First-principles data

A sheet of BiSbSeTe2 (C2/m) (1 layer) was studied in r2SCAN+D4, where its EA equals 4.35 eV.

As substituting for Ge (site 4 of 9) in Ge9Si (R3m) (1 in 36) was studied in LDA (remark: doubtful), where its ΔE_sub equals 0.42 eV.

The (100) facet of Pd2LaSb2 (P4/nmm, #129) (d_slab = 7.0 Å) was studied in r2SCAN, where its workfunction equals 4.13 eV.

The (100) facet of ordered PtGe0.5Si0.5 (Pmn21, #31) (d_slab = 7.3 Å) was studied in PBEsol, where its electronic density of states near the Fermi level (within about 0.2 eV) equals 0.438 states/eV per atom.

P on the S site (PS) (next to 1 Cu and 3 Zn) in ZnCuS2 (P3m1, #156) (25% P doping, +2% biaxial strain in the (0001) plane) was studied in PBE, where its electronic density of states near the Fermi level (within about 0.4 eV) equals 0.665 states/eV per atom.

A sheet of InTe (R3m, #160) (1L nanosheet) was studied in r2SCAN, where its EA equals 3.76 eV.

Pb on the Bi site (PbBi) (site 1 of 3) in a sheet of Bi3SbTe6 (substituted fraction x = 1/6) was studied in PBEsol+D3(BJ) (remark: doubtful: it includes the strain energy of another functional's geometry), where its ΔE_sub equals 0.45 eV.

VCsBr3 (P63/mmc, #194) was studied in PBEsol (remark: not the ground state), where its maximum local spin moment equals 2.472 μB. Experimentally, VCsBr3 (P63/mmc) has an ordered moment of 1.87 μB (for V, at a low temperature, by neutron scattering).

Within PBE+D3(BJ), Fe substituting for Nb in NbWS4 (R3m) (1 in 4) (remark: doubtful) is found to have a unit cell dimension a of 3.190 Å, a lattice constant c of 35.53 Å, an average distance from the dopant site to its 6 nearest neighbors of 2.319 Å and a relative change in volume per atom of -2.027 %.

ordered CdTe0.75Se0.25 (P-43m, #215) was studied in bond-order (force field), where its atomic volume equals 32.3 Å³ per atom.

Within r2SCAN, HfWO4 (Cmmm) is found to have an electronic density of states near the Fermi level (within about 0.2 eV) of 0.737 states/eV per atom.

Within optB88-vdW, a sheet of 1T-HfS2 (P-3m1, #164) (3 monolayers) is found to have an energy of cleavage of 0.47 J/m^2.